Calculated properties

DFT-PBEsol predicts that LuBrI2 (P21/m) has an average volume per atom of 36.8 Å³/atom.
DFT-r2SCAN predicts that BaTiS3 (P4mm) has an average volume per atom of 22.6 Å³/atom. Experiment gives BaTiS3 (P63/mmc) a volume of 22.92 Å³/atom (diffraction).
MACE-MPA-0 (machine-learned potential) predicts that B2CTe (I-42d, No. 122) has a formation enthalpy of 0.51 eV atom⁻¹.
PET-OMat-S (machine-learned potential) gives ZrPtGa (P63/mmc, No. 194) a wavenumber of the lowest-lying optical phonon at the Brillouin zone centre (negative if imaginary) of 35.83 cm^-1.
DD-RSH-CAM gives Sc3VO4Br4 (Fmm2, No. 42) a calculated bandgap energy of 4.89 eV.
DFT-PBEsol predicts that Fe3SnAl2 (P4/mmm) has a N(E) within ~0.2 eV of EF of 0.924 states/eV per atom, a spin polarization around the Fermi energy of -54.88 %, a Hill-averaged shear modulus GH of 103.2 GPa, a modulus of elasticity (Hill average) of 261.0 GPa, an elastic stiffness coefficient c11 of 287.4 GPa and an elastic stiffness coefficient c12 of 126.0 GPa.
PBEsol+DMFT predicts that Ta2CrMn2Co (C2/m, No. 12) has a maximum dynamically screened moment of a d shell in the paramagnetic state of 0.373 μ_B, a largest instantaneous d-shell magnetic moment of 1.992 μ_B and a mass enhancement m*/m of 1.328.
DFT-PBEsol predicts that MgZnO2 (P-3m1, No. 164) has a wavenumber of the lowest-lying optical phonon at the Brillouin zone centre (negative if imaginary) of 82.24 cm^-1, a directionally averaged lattice thermal conductivity κL at 300 K of 6.434 W/mK, a κL (⊥ c, 300 K) of 7.681 W/mK, a lattice thermal conductivity parallel to c (300 K) of 3.940 W/mK and an average lattice thermal conductivity of the isotopically pure crystal at 300 K of 6.558 W/mK.
PET-MAD-S 1.6 (machine-learned potential) predicts that Sr4SnS5 (R-3m) has an elastic stiffness coefficient c44 of 41.97 GPa, a Poisson's ratio νH in the Hill approximation of 0.234, a longitudinal wave velocity of the polycrystalline aggregate of 5.009 km s⁻¹, a transverse sound velocity vt of the polycrystalline aggregate of 2.953 km s⁻¹ and an elastic-constant Debye temperature TD of 323.9 K.
DFT-PBEsol gives Sc2Mn2NiRh3 (Fmmm, No. 69) an average volume per atom of 14.4 Å³/atom.
Hartree-Fock predicts that LiFeHf2O6 (R3, No. 146) (same cell size and shape as LiFeTi2O6) has a calculated bandgap energy of 14.98 eV.
MACE-MPA-0 (machine-learned potential) gives RhZn2In (I-4m2, No. 119) a wavenumber of the lowest-lying optical phonon at the Brillouin zone centre (negative if imaginary) of 91.97 cm^-1.
SCAN predicts that GaAlP2 (Pmc21) (remark: doubtful: it includes the strain energy of another functional's geometry) has a formation enthalpy of -0.60 eV atom⁻¹.
DFT-r2SCAN gives ReIr3 (P63/mmc, No. 194) (remark: doubtful) a N(E) within ~0.2 eV of EF of 0.760 states/eV per atom.
DFT-HSE06 predicts that osbornite (TiN) ((111) biaxial strain, ε = +1.2%) has a calculated bandgap energy of 0.00 eV. In the lab, unstrained TiN (rock-salt (B1), Fm-3m) shows a band gap of 0 eV (a metal, no gap).
DFT-r2SCAN gives MgHg4STe4 (Imm2, No. 44) (-1% [001] uniaxial strain) a maximum distance from Hg to its first-shell neighbors of 2.843 Å and a mean strain normal to the load axis of 0.389 %.
DFT-HSE06 predicts that SrPdAg4 (P-6m2, No. 187) has an average volume per atom of 21.4 Å³/atom.
DFT-HSE06 gives Cd2Sc3InO8 (R-3m, No. 166) (-3.6% equibiaxial strain in (0001), other strain components zero) a calculated bandgap energy of 4.31 eV.
PET-OMAD-S (machine-learned potential) gives La3YSc2Se3S3 (Cm) a compression modulus of 79 GPa.
DFT-PBEsol gives Mo2RuIr5Al4 (I4/mmm) an average volume per atom of 13.7 Å³/atom.
DFT-PBEsol gives CaRhNiSi2 (I-4m2) (remark: without LO-TO splitting) a highest Γ-point phonon frequency of 394 cm^-1.
rVV10 gives Sn2TeSe6 (P-31m) a compression modulus of 31 GPa.
PET-OMat-S+D3(BJ) (machine-learned potential) gives HgBe5S3Se3 (P3m1, No. 156) a formation enthalpy of -0.74 eV atom⁻¹.
SevenNet-0 (machine-learned potential) predicts that ZrPtPdMg (F-43m) (remark: without LO-TO splitting) has a highest Γ-point phonon frequency of 244 cm^-1.